Computed values

[SCAN+rVV10] PdSiS4 (space group No. 2): volume = 18.6 Å³ per atom
[DFT-PBEsol] Ba3Sr3O2S4 (space group No. 8): volume = 25.5 Å³ per atom
[DFT-PBEsol] Sr2CaSe3 (space group No. 164): volume = 28.3 Å³ per atom
[N12] BeZnSi2Bi4 (space group No. 82): volume = 28.7 Å³ per atom
[PET-OMAD-S (machine-learned potential)] ScAgZnAl (space group No. 216): volume = 16.5 Å³ per atom
[DFT-HSE06] LiAg3Ge2O6 (space group No. 4): volume = 13.7 Å³ per atom
[DFT-r2SCAN] SrPd2In (space group No. 194): volume = 23.7 Å³ per atom
[vdW-DF2] Lu2In2S (space group No. 166): volume = 27.1 Å³ per atom
[DFT-r2SCAN] KSbSe2 (space group No. 166): volume = 29.4 Å³ per atom; vs expt.: KSbSe2 (P-1): volume 30.48 Å³/atom (diffraction)
[DFT-HSE06] Ca2NH (space group No. 160): volume = 16.5 Å³ per atom; vs expt.: Ca2NH (Fd-3m): volume 16.28 Å³/atom (293 K, diffraction)
[optB88-vdW] TiRh7 (space group No. 225), (001) in-plane biaxial strain of +3%: volume = 14.7 Å³ per atom
[DFT-r2SCAN] AuSn2Sb (space group No. 166): volume = 25.8 Å³ per atom
[PET-OMAD-S+D3(BJ) (machine-learned potential)] 21R-SiC, +2.4% axial strain in the [1-100] direction: volume = 10.3 Å³ per atom; vs expt.: unstrained SiC (P3m1): volume 10.34 Å³/atom (diffraction)
[DFT-PBEsol] GaAl2Bi3 (space group No. 44): volume = 31.9 Å³ per atom
[SevenNet-0 (machine-learned potential)] Ir2PdSi2 (space group No. 127): volume = 14.1 Å³ per atom
[OFR2] ScZn2Si (space group No. 123): volume = 15.5 Å³ per atom
[DFT-r2SCAN] Sr3Ti2ZrO9 (space group No. 164): volume = 12.7 Å³ per atom
[DFT-PBEsol] GeSi7 (space group Pmm2), +1% uniaxial strain along [001]: volume = 20.4 Å³ per atom
[DFT (LDA)] TiGaB (space group No. 187), (0001) in-plane biaxial strain of -0.5%: volume = 11.6 Å³ per atom
[MACE-MPA-0 (machine-learned potential)] LaAg4In (space group No. 216): volume = 21.5 Å³ per atom
[r²SCAN+rVV10] Cu2HgPbS4 (space group No. 121), (001) in-plane biaxial strain of -1%: volume = 21.7 Å³ per atom
[DFT-PBEsol] RbKNaP (space group No. 186): volume = 31.4 Å³ per atom
[PET-OMat-S (machine-learned potential)] Cu2Au2Ag (space group C2/c), +1.5% biaxial strain in the (001) plane: volume = 15.8 Å³ per atom
[DFT-PBEsol] MgMoO4 (space group Cmcm): volume = 13.1 Å³ per atom; vs expt.: MgMoO4 (C2/m): volume 13.23 Å³/atom (293 K, diffraction)